Calculated properties

Within RS-DDH, tetragonal B2NP (No. 115) (ε_biax = +3% in the (110) plane) is found to have a calculated lowest direct band-gap energy E_dir of 2.075 eV.
Within PBEsol+U, rhombohedral ZnSiN2 (No. 160) (P = 10 GPa) is found to have a calculated lowest direct band-gap energy E_dir of 1.358 eV.
tetragonal SnSSe (No. 109) (+1% uniaxial strain parallel to [110]) was studied in HSE06 hybrid DFT, where its calculated lowest direct band-gap energy E_dir equals 1.485 eV.
tetragonal In2ScYN4 (No. 123) (+3.6% biaxial strain in (001), no Poisson relaxation) was studied in HSE06 hybrid DFT, where its calculated lowest direct band-gap energy E_dir equals 0.646 eV, its elastic strain energy equals 40.21 meV per atom and its ⟨σ_∥⟩ (tension positive) equals 12.82 GPa.
rhombohedral ZnMgSe2 (No. 160) (P = 1.5 GPa) was studied in DD-r2SCANH, where its calculated lowest direct band-gap energy E_dir equals 3.372 eV.
Within M05, InAl2P3 (Imm2) is found to have a calculated lowest direct band-gap energy E_dir of 3.455 eV.
tetragonal Al2In3P5 (No. 119) was studied in rev-vdW-DF2, where its calculated lowest direct band-gap energy E_dir equals 1.151 eV. Experiment gives Al2In3P5 (alloy, P63mc) a band gap of 2.23 eV (nanostructure, 300 K, photoluminescence).
Within HSE06 hybrid DFT, rhombohedral SnPbSSe (No. 160) (P = 1.5 GPa) is found to have a calculated lowest direct band-gap energy E_dir of 0.175 eV.
Cd2ZnS2Te (Imm2) was studied in HSE06 hybrid DFT, where its calculated lowest direct band-gap energy E_dir equals 1.423 eV.
SeOF2 (P21/m) (at 1 GPa) was studied in HSE06+D3, where its calculated lowest direct band-gap energy E_dir equals 5.691 eV.
Bi4SSeTe4 (Pm) was studied in DFT-LDA, where its calculated lowest direct band-gap energy E_dir equals 0.335 eV.
Within PBE0-1/3, Sn3Si2Ge (Imm2) is found to have a calculated lowest direct band-gap energy E_dir of 2.119 eV, a VRH shear modulus G of 44.48 GPa, an aggregate Young's modulus Y (VRH) of 109.2 GPa, an isotropic Poisson ratio (VRH) of 0.228, a calculated Vickers hardness (empirical relation) of 6.716 GPa and a speed of sound (longitudinal, polycrystalline) of 5.046 km s⁻¹.
ZrPt2S3Se3 (Cm) was studied in HSE06+D3(BJ), where its calculated lowest direct band-gap energy E_dir equals 1.278 eV and its hole effective mass (harmonic mean over directions) equals 0.523 m₀.
Within sX-LDA, cubic BN (No. 216) (shear strain of +2.25% between the [110] and [001] directions) is found to have a calculated lowest direct band-gap energy E_dir of 10.17 eV. In the lab, BN (hexagonal (layered), P63/mmc) shows a smallest direct gap of 6.42 eV (film, 300 K, photocurrent excitation spectroscopy).
Within HSE06 hybrid DFT, cubic AuCa2Sb (No. 225) is found to have a calculated lowest direct band-gap energy E_dir of 0.321 eV.
Within HSE06+D3(BJ), CdI2-type HfS2 (ε_biax = +1% in the (0001) plane) is found to have a calculated lowest direct band-gap energy E_dir of 2.608 eV, an elastic strain energy of 2.208 meV per atom and a ⟨σ_∥⟩ (tension positive) of 1.811 GPa.